First-principles data

Formula; Space group; System; Theory; Remark; Result; experiment
NiSbS; P213; Pb substituting for Sb, 12.5% Pb; GGA-PBEsol; -; electronic density of states near the Fermi level (within about 0.4 eV) 0.458 states/eV per atom; -
rutile SnO2; -; (001) face, 6.4 Å film; LDA; -; EA 6.4 eV; SnO2 (P42/mnm): electron affinity = 4.8 eV
WMo3S6Se2; No. 156; V_Mo^0 (site 1 of 3), 36-atom cell, from the pure elements; GGA-PBE; doubtful: it includes the strain energy of another functional's geometry; formation enthalpy 6.6 eV; -
TiSiC2; No. 156; (11-20) face, 8.0 Å film; WC; doubtful: it includes the strain energy of another functional's geometry; surface energy 2.2 J/m^2; -
Si3Ge2Sn; No. 156; -; WC; -; K_0 72 GPa; -
SnSi2Ge3; No. 44; (010) face, 12.1 Å film, hydrogen-capped; r²SCAN; -; EA 3.4 eV; -
Pb5SnS3Se3; P1; Br substituting for S (next to 5 Pb and 1 Sn), 1 in 6; GGA-PBE; doubtful: it includes the strain energy of another functional's geometry; ΔE_sub 0.1 eV; -
CoAl6; I4/mmm; -; GGA-PBEsol; -; cell volume per atom 15 Å^3/atom; -
ordered Ge0.5Si0.5O2; No. 65; Cl_O (next to 2 Ge and 1 Si), 1 in 16; GGA-PBEsol; -; ΔE_sub 7.1 eV; -
Co2FeAl; Fm-3m; (110) surface, 4.0 Å film; WC; -; "electronic density of states near the Fermi level (within about 0.2 eV) 1.038 states/eV per atom; spin polarization near E_F -50.08 %; largest single-site spin moment (m_max) 2.683 μ_B"; -
HfNbCN; No. 123; (110) face, 11.2 Å film; GGA-PBE; -; calculated energy band gap 0.0 eV; -
ordered GeS0.5Se0.5; No. 11; isolated sheet, 3 layers; MS2; -; calculated energy band gap 1.2 eV; bulk GeS0.5Se0.5 (alloy, Pnma): band gap = 1.38 eV (polarised absorption and photoreflectance)
rutile HfO2; No. 136; (110) face, 13.8 Å film; GGA-PBE; -; surface energy 0.9 J/m^2; -
SiP; -; As substituting for P (site 2 of 3) in a sheet, 1 in 18; PBE0@PBE; -; "calculated max. energy gap near E_F 3.305 eV; calculated E_LUMO − E_HOMO 3.305 eV"; -
Cd2HgSTe2; No. 44; -; PET-MAD-S 1.6 (machine-learned potential); -; cell volume per atom 32 Å^3/atom; -
Ga3Te2S; -; isolated sheet; PET-OMat-S (machine-learned potential); doubtful: the cell and its end members may not have kept one structure; ΔE_mix vs. isostructural 2D GaS and 2D GaTe 10.89 meV atom⁻¹; -
AgGaO2; P3m1; -; GGA-PBE; doubtful: it includes the strain energy of another functional's geometry; enthalpy of formation -0.9 eV/atom; -
Cu2Sb-type MnAlGe; P4/nmm; Co substituting for Mn, 25% Co; rSCAN; doubtful; "electronic density of states near the Fermi level (within about 0.4 eV) 0.294 states/eV per atom; spin polarization near E_F -12.36 %; net spin magnetic moment per cell 4.83 μ_B; largest single-site spin moment (m_max) 2.370 μ_B"; -
rhombohedral BN; -; isolated sheet, 1 layer; LDA; -; effective mass of electrons 0.92 m₀; -
Cu3Sn; No. 194; (0001) face, 4.3 Å film; GGA-PBEsol; doubtful: it includes the strain energy of another functional's geometry; surface energy 1.2 J/m^2; -
alpha-YAl3; -; Sn_Al, 1 in 18; PW91; -; electronic density of states near the Fermi level (within about 0.4 eV) 0.295 states/eV per atom; -
WMo; Cmmm; -; GGA-PBE; -; "electronic density of states near the Fermi level (within about 0.2 eV) 0.533 states/eV per atom; mean Fermi speed 7.783 10⁵ m/s"; -
CaRuN2; R3m; neutral N vacancy (4-fold site), 28-atom cell; GGA-PBE; -; electronic density of states near the Fermi level (within about 0.4 eV) 0.595 states/eV per atom; -
ordered GaTe0.5Se0.5; -; Se_Ga^0 (next to 1 Ga and 3 Te) in a sheet, 64-atom cell; GGA-PBE; -; "calculated max. energy gap near E_F 0.290 eV; calculated E_LUMO − E_HOMO 0.000 eV"; -
ordered In0.5Al0.5Sb; No. 115; under -2.25% of biaxial strain in the (001) plane; HSE06@PBE; doubtful: the step to a band edge, which was taken from another method's bands, may not hold here; "calculated max. energy gap near E_F 1.199 eV; calculated E_LUMO − E_HOMO 1.199 eV"; -
CoNiSi4; No. 166; Ni_Si^0 (10-fold site), 24-atom cell; GGA-PBE; -; electronic density of states near the Fermi level (within about 0.4 eV) 0.355 states/eV per atom; -
ReSTe; R3m; sheet, 2 layers; rev-vdW-DF2; doubtful; work function φ 4.6 eV; -
wurtzite GaP; P63mc; (11-20) surface, 7.6 Å film; LDA; -; E_vac − E_VBM 5.7 eV; GaP (F-43m): ionisation energy = 6.01 eV
Cs2SiCl2F4; No. 139; -; LDA; -; calculated energy band gap 5.4 eV; -
ZrVS4; No. 187; under +1% of biaxial strain in the (0001) plane; PBE+D3(BJ); -; "electronic density of states near the Fermi level (within about 0.4 eV) 0.397 states/eV per atom; spin polarization near E_F -15.33 %; largest single-site spin moment (m_max) 0.756 μ_B"; -
MgAu; -; (110) surface slab, about 9 Å thick, with Y for the outermost Mg; GGA-PBEsol; -; "average nearest-neighbor distance 2.840 Å; thickness excluding van der Waals radii 7.763 Å; minimum distance d_min from a substitution site to any atom in the rest of the slab 2.878 Å"; -
MnNbAs2; P-3m1; -; PW91; -; "electronic density of states near the Fermi level (within about 0.2 eV) 0.630 states/eV per atom; mean Fermi speed 2.888 10⁵ m/s; spin polarization near E_F -19.83 %; largest single-site spin moment (m_max) 2.164 μ_B"; -